Simulation summary

1. MgWO4 (space group C2/m): HSE calculated smallest direct band-gap energy Eg,dir 5.93 eV, calculated band gap including spin-orbit coupling 5.88 eV; vs experiment: MgWO4 (wolframite, P2/c): band gap 4.06 eV (direct, optical absorption); MgWO4 (wolframite, monoclinic, P2/c): band gap 4.06 eV
2. Zr2Ni3Si4 (space group Cmce, no. 64): r²SCAN mean atomic volume 14 A^3/atom
3. MgHgZn2Te4 (space group I-42m, no. 121): r2SCAN+rVV10 modulus of rigidity 18 GPa, Young's modulus of elasticity 47 GPa
4. (21-30) ZrZnIn surface (space group P63/mmc, no. 194): r²SCAN work function Φ 4.4 eV
5. Li3Cu3Zn2Al6SeS13 (space group P1, no. 1): r²SCAN modulus of rigidity 31 GPa, Young's modulus of elasticity 81 GPa
6. Sc2Te (space group P4/nmm, no. 129): r²SCAN modulus of rigidity 40 GPa, Young's modulus of elasticity 102 GPa
7. (100) Co4Sc3Cr2V3O16 surface (space group P21, no. 4): r²SCAN surface energy γ 1.3 J/m^2
8. Au4In3Sb3 (space group P3m1, no. 156): r²SCAN bulk modulus 78 GPa